DFT results

PBE predicts that YTi4Cu3O12 in Im-3 (+0.8% uniaxial strain along [111]) has a magnetic moment of 0.10 μB per atom. PBEsol+SOC predicts that Gd2O2Te in I4/mmm has a magnetic moment of 2.78 μB per atom. PBE+U predicts that NaFeGaF6 in P321 has a magnetic moment of 0.44 μB per atom. PBEsol predicts that VNbO4 in Cmmm, #65 (-2% uniaxial strain along [100]) has a magnetic moment of 0.31 μB per atom. r2SCAN gives Co6TiSiGe5 in P6mm, #183 a magnetic moment of 0.28 μB per atom. PBEsol gives Li2Mn3GaO8 in R-3m (at 12 GPa) a magnetic moment of 0.57 μB per atom. PBE gives Cr3Fe2Si3 in Ibam, #72 a magnetic moment of 0.00 μB per atom. PBEsol gives Fe2CoPt in P2/m, #10 a magnetic moment of 1.87 μB per atom. PBEsol predicts that Co3Pd3Sb2 in P4mm has a magnetic moment of 0.20 μB per atom. LDA predicts that WVS2Se2 in P3m1, #156 (at 1.5 GPa) has a magnetic moment of 0.11 μB per atom. PBE gives Cu2ZnSiO4 in P-3m1, #164 a magnetic moment of 0.00 μB per atom. PBE gives Fe3Co2Ni in P4/mmm (+1% biaxial strain in the (100) plane, other dimensions held) a magnetic moment of 2.09 μB per atom. PW91 gives MnFePt in P3m1 (remark: not the ground state) a magnetic moment of 2.09 μB per atom. LDA gives MnPd2Al in I4/mmm (remark: not the ground state) a magnetic moment of 0.00 μB per atom. r2SCAN gives LiScVO4 in Imma a magnetic moment of 0.00 μB per atom. PBE predicts that PtFe in R-3m (+3% shear strain between [0001] and [1-100]) has a magnetic moment of 1.59 μB per atom. Measurements on unstrained PtFe (P4/mmm) find a saturation moment per atom of 1.7 μB (magnetization). PBE predicts that MnCo7 in P4/mmm, #123 (+1.2% biaxial strain in the (001) plane) has a magnetic moment of 1.44 μB per atom. BLYP predicts that Heusler VMn2Al in Fm-3m (remark: doubtful) has a magnetic moment of 0.50 μB per atom. As measured, it has a saturation moment per atom of 0.5 μB (L2_1 Heusler). PBE gives Ba2TiRuO6 in Amm2, #38 (remark: doubtful) a magnetic moment of 0.07 μB per atom. r2SCAN predicts that PtNi in Pmmn, #59 has a magnetic moment of 0.61 μB per atom. In the lab, Ni0.5Pt0.5 (alloy, Fm-3m) shows a saturation moment per atom of 0.22 μB (average moment per atom). PBE predicts that Mn4Pt3Si in C2 has a magnetic moment of 0.02 μB per atom. vdW-DF predicts that RuNi2Ga in Fm-3m has a magnetic moment of 0.37 μB per atom. PBEsol predicts that V2STe2 in P-6m2, #187 (+5.4% shear strain between [1-100] and [11-20]) has a magnetic moment of 0.25 μB per atom. r2SCAN predicts that AlBi2FeO6 in R3, #146 has a magnetic moment of 0.50 μB per atom. r2SCAN predicts that Li3FeNi4O8 in C2/m has a magnetic moment of 0.69 μB per atom. PBEsol+U predicts that cubic perovskite KNiF3 in Pm-3m (-0.75% biaxial strain in the (001) plane) (remark: not the ground state) has a magnetic moment of 0.40 μB per atom. HSEsol gives Cu2CdSnO4 in P-3m1, #164 a magnetic moment of 0.07 μB per atom. PBEsol gives a 2D slab of VSeTe (+3% uniaxial strain in its plane, at right angles to a shortest lattice vector, other dimensions held) a magnetic moment of 0.30 μB per atom. r2SCAN gives LuFe3B4O12 in R32, #155 a magnetic moment of 0.25 μB per atom. PBEsol gives BaMnSb2 in I4/mmm a magnetic moment of 0.00 μB per atom. LDA (VWN) predicts that ScMn6Sn6 in P6/mmm, #191 (spins alternating (10-11) planes) has a magnetic moment of 0.00 μB per atom. r2SCAN gives Sr2RuSnO6 in Fm-3m, #225 a magnetic moment of 0.20 μB per atom.